First-principles data

| Crystal | Space group | measured | Theory | Remark | Result |
|---|---|---|---|---|---|
| Mg₂Cu | Fddd | a = 9.07 Å (oF48, on the paper's own axes) | r2SCAN0 | - | cell parameter a 5.247 Å; unit-cell parameter b 9.011 Å; lattice parameter c 18.179 Å |
| half-Heusler HoNiSb | - | a = 6.262 Å (MgAgAs type (half-Heusler)) | HSEsol | - | cell parameter a 6.218 Å |
| hP12-tungsten diboride | - | - | rev-vdW-DF2 | - | isotropic shear modulus 222 GPa; orientation-averaged Young's modulus 543 GPa; isotropic Poisson ratio ν 0.222; elastic modulus C11 596 GPa; elastic modulus C12 149 GPa; elastic modulus C13 194 GPa |
| CdCl2-type iron dichloride | - | formation enthalpy -341.8 kJ/mol, or -1.181 eV/atom (lawrencite, 298 K) | PBE | - | ΔEf -0.7 eV atom⁻¹ |
| Cs2Ba3(P2O7)2 | P212121 | a = 9.017, b = 9.606, c = 18.689 Å (296 K, diffraction, on the paper's own axes) | r2SCAN+D3 | - | cell parameter a 8.990 Å; unit-cell parameter b 9.553 Å; lattice parameter c 18.721 Å |
| ZrAu₂ | I4/mmm | - | r2SCAN+D3 | in its own antiferromagnetic order | magnetization M 0.0 μB per atom |
| BiCu3S3 | P212121 | volume 19.26 Å³/atom (diffraction) | r2SCAN0 | - | volume per atom 20 Å³/atom |
| α-elemental magnesium | - | - | revPBE+D3 | the same as without the splitting, since it has no polar mode | frequency of the highest optical mode at Γ with LO–TO splitting 290 cm-1 |
| B20 chromium monosilicide | - | - | r2SCAN0 | - | magnetization M 0.3 μB per atom |
| Ti₂Ga | P6₃/mmc | formation enthalpy -117 kJ/mol (give or take 0.015, by high-temperature direct synthesis calorimetry) | PBE | - | ΔEf -0.4 eV atom⁻¹ |
| Tl2CdSnSe4 | I-42m | - | r²SCAN | - | E_coh 2.89 eV atom⁻¹ |
| Heusler Co2FeGe | Fm-3m | a = 5.743 Å | rVV10 | - | cell parameter a 5.766 Å |